DFT results

Within PBEsol, rutile tungsten dioxide (P4_2/mnm, tetragonal) is found to have a ρ_calc of 10.95 g/cm3, an average nearest-neighbor distance ⟨dNN⟩ of 1.964 angstrom, a lattice parameter a of 4.949 angstrom, a cell parameter along the c axis of 2.672 angstrom and a ⟨dNN⟩ (W site, 6-fold coordination) of 2.011 angstrom. In experiments on WO2 (P21/c), the density is 10.8 g/cm³. Ti3V3Al2C4 (P3m1) was studied in r²SCAN, where its ΔHf equals -0.78 eV per atom. Within rigid-ion Morse (force field), GeSi3O8 (Cmmm) (+2.25% shear strain between [010] and [001]) is found to have a strain energy Es of 1.454 meV per atom and a shear stress τ of 2.419 GPa. Within PBE, Al3Ga4P7 (R3m, rhombohedral) (R3m-ordered, unlike-pair fraction 29%) is found to have an average volume per atom of 20.9 A^3/atom. Within PBEsol, Pt2NiCuAl5 (P3m1) (at 1.5 GPa) is found to have a lattice parameter a of 4.023 angstrom, a cell parameter along the c axis of 10.23 angstrom, a ρ_calc of 7.497 g/cm3, an average nearest-neighbor distance ⟨dNN⟩ of 2.450 angstrom, a minimum first-shell distance around Ni of 2.373 angstrom and a d_max from Ni to its first coordination shell of 2.940 angstrom. TiSnSr2O6 (Fm-3m, cubic) was studied in PBEsol, where its static relative permittivity equals 49.5. Within r²SCAN, AlPN2 (Pmma, orthorhombic) is found to have a calculated bandgap energy of 0.00 eV. Pb2SrBaO6 (P4/mmm, tetragonal) was studied in MACE-MPA-0 (machine-learned potential) (remark: without LO-TO splitting), where its top zone-centre optical mode equals 615 1/cm. HgCaOS (P6_3mc, hexagonal) was studied in PBEsol, where its ΔHf equals -1.47 eV per atom. α-cadmium sulphate was studied in PBEsol, where its calculated minimum direct energy gap equals 3.489 eV. zinc oxide (ZnO) (F-43m, cubic) (uniaxial strain ∥ [111]: +1.6%) was studied in PET-MAD-S 1.6+D3(BJ) (machine-learned potential), where its average volume per atom equals 11.7 A^3/atom. Experiment gives unstrained ZnO (P63mc) a volume of 11.90 Å³/atom (293 K, diffraction). PbSnTe2 (P4/mmm) (+1.5% uniaxial strain along [100], other dimensions held) was studied in vdW-DF, where its minimum optical phonon frequency ω_min at the Γ point (imaginary modes negative) equals -66.97 1/cm. Within PBEsol, a 2D slab of Ti2ZrHf2S10 (+1% in-plane uniaxial strain perpendicular to the shortest lattice vector) is found to have an in-plane transverse strain of -0.201 %. PdCo2Si6 (P-3m1, trigonal) was studied in MACE-MPA-0 (machine-learned potential), where its average volume per atom equals 14.0 A^3/atom. Within PET-OMAD-S (machine-learned potential), InGaB2N4 (P3m1) is found to have a ΔHf of -0.24 eV per atom. Within PBE, delta3-molybdenum mononitride (+2.4% biaxial strain parallel to (0001)) is found to have a density of states N(E) averaged over approximately EF ± 0.4 eV of 0.395 states/eV per atom, a strain energy Es of 19.77 meV per atom and an avg. in-plane stress (+ = tension) of 12.47 GPa. Ag2In (P63/mmc) was studied in PET-MAD-S 1.6 (machine-learned potential), where its ΔHf equals 0.00 eV per atom. 2H-silicon carbide (at a pressure of 15 GPa) was studied in PBEsol (remark: without LO-TO splitting), where its top zone-centre optical mode equals 888 1/cm. Measurements on SiC (3C (zinc blende), F-43m) at ambient pressure find a highest zone-centre phonon of 797.5 cm⁻¹ (292 K, FTIR reflectance). Within PBE, FeSrCO2 (P4/mmm, tetragonal) (uniaxial strain ∥ [001]: -0.75%) is found to have a lattice parameter a of 4.054 angstrom, a cell parameter along the c axis of 3.621 angstrom, a ρ_calc of 5.232 g/cm3, an average nearest-neighbor distance ⟨dNN⟩ of 2.078 angstrom, a minimum first-shell distance around Sr of 2.718 angstrom and a d_max from Sr to its first coordination shell of 2.867 angstrom. Within PET-OMAD-S (machine-learned potential), MgPb2S2Se (P3m1, trigonal) is found to have a minimum optical phonon frequency ω_min at the Γ point (imaginary modes negative) of 47.56 1/cm. SnZrMg4O8 (P2/m, monoclinic) (+1.5% biaxial strain parallel to (001)) was studied in HSE06@PBE, where its calculated bandgap energy equals 5.11 eV. Within MACE-MPA-0 (machine-learned potential), VSi (Amm2, orthorhombic) (uniaxial strain ∥ [001]: -1%) (remark: doubtful: it relaxed to a cell whose proportions differ from the given one's by over 8%) is found to have an average volume per atom of 12.9 A^3/atom. Ni4CoFe5 (C2/m, monoclinic) (under +2.25% shear between [010] and [001]) was studied in PBE, where its density of states N(E) averaged over approximately EF ± 0.2 eV equals 0.788 states/eV per atom, its electron spin polarization in an energy window around EF equals -54.84 %, its largest local magnetic moment (spin contribution) equals 2.636 μB, its strain energy Es equals 2.276 meV per atom and its shear stress τ equals 2.860 GPa. Within PBE+U+D3, Au2MgSiO4 (P-3m1, trigonal) is found to have a density of states N(E) averaged over approximately EF ± 0.2 eV of 0.680 states/eV per atom. Within LDA, HgPt3 (Pm-3m, cubic) (-0.8% biaxial strain parallel to (111)) is found to have a calculated bandgap energy of 0.00 eV. HfSiC2 (R3m, rhombohedral) (-2% biaxial strain parallel to (0001)) was studied in PBEsol, where its strain energy Es equals 11.69 meV per atom and its avg. in-plane stress (+ = tension) equals -7.426 GPa. Within RPBE, FeCo2Ni (P4/mmm) (on the lattice of FePt2Ni) is found to have a calculated bandgap energy of 0.00 eV. nickel (Ni) (P6_3/mmc, hexagonal) was studied in PW91, where its density of states N(E) averaged over approximately EF ± 0.2 eV equals 1.702 states/eV per atom, its Fermi velocity averaged over the Fermi surface equals 2.174 10⁵ m/s, its electron spin polarization in an energy window around EF equals -79.65 % and its largest local magnetic moment (spin contribution) equals 0.666 μB. In the lab, Ni (Fm-3m) shows an ordered moment of 0.62 μB (for Ni, neutron scattering). PbZnCdO4 (Pmma, orthorhombic) was studied in r²SCAN, where its ΔHf equals -1.27 eV per atom. Within MACE-MPA-0 (machine-learned potential), NbSnPb2O6 (P4/mmm, tetragonal) is found to have a minimum optical phonon frequency ω_min at the Γ point (imaginary modes negative) of -83.15 1/cm. Bi2AlIn (Amm2, orthorhombic) was studied in PW91, where its ΔHf equals 0.09 eV per atom. gold (Au) (Im-3m, cubic) was studied in MACE-MPA-0 (machine-learned potential), where its average volume per atom equals 18.2 A^3/atom. In the lab, Au (Fm-3m) shows a volume of 16.88 Å³/atom (293 K, diffraction).